Crystal & Symmetry & System & lab value & Method & Remark & Result \\
\hline
rhombohedral InAlO$_3$ & No. 161 & at the lattice parameters of BiAlO$_3$ & - & AM05 & - & CBM effective mass 0.24 m0 \\
Cd2AsCl & - & sheet & - & HSE06 & - & theoretical minimum direct band gap 0.538 eV \\
trigonal Bi$_5$SbSe$_4$Te$_5$ & No. 156 & - & - & r2SCAN & doubtful: it includes the strain energy of another functional's geometry & E$_{form}$ -0.3 eV atom⁻¹ \\
LiAgSnSb2 & P-4m2 & - & - & SCAN & doubtful: it includes the strain energy of another functional's geometry & E$_{form}$ -0.2 eV atom⁻¹ \\
tetragonal manganese nickel nitride & No. 123 & - & - & PBEsol & - & magnetic moment per atom 0.9 μ_B/atom \\
rhombohedral Ge$_3$Si$_3$N$_8$ & No. 146 & under biaxial strain of -3.6% in the (0001) plane & - & MACE-MPA-0+D3(BJ) (machine-learned potential) & - & cell volume per atom 10 Å3/atom \\
cubic GdAuSn & No. 216 & at the lattice parameters of ScAuSn & - & PBEsol & - & Poisson's ratio (Hill) 0.339; polycrystalline longitudinal sound velocity 4.343 km/s; isotropic aggregate V$_S$ 2.146 km/s; Debye temperature (elastic) 255.8 K \\
rock-salt lanthanum monophosphide & - & - & volume 27.18 Å³/atom (diffraction) & PBEsol & - & cell volume per atom 27 Å3/atom \\
trigonal CdSiBi$_2$ & No. 156 & - & - & PET-MAD-S 1.6 (machine-learned potential) & without LO-TO splitting & highest phonon wavenumber at q = 0 (without LO–TO splitting) 313 cm⁻¹ \\
hexagonal Cr$_2$Ru$_3$Si & No. 194 & - & - & PBE & - & largest local magnetic moment (spin contribution) 1.980 μB \\
MoRu & P-6m2 & -0.8% biaxial strain in the (0001) plane & unstrained Mo0.5Ru0.5 (alloy): band gap 0 eV (a metal, no gap) & PBEsol & - & theoretical band gap 0.0 eV \\
hexagonal Bi$_2$InGaO$_6$ & No. 187 & under 6 GPa pressure & - & PBEsol & - & CBM effective mass 0.37 m0 \\